G0W0 from PBE run on filled skutterudite CeFe₄P₁₂, on the r2SCAN structure finished: calculated bandgap = 0.66 eV [measured: band gap = 0.13 eV (filled skutterudite, single crystal, fit to activated behaviour)]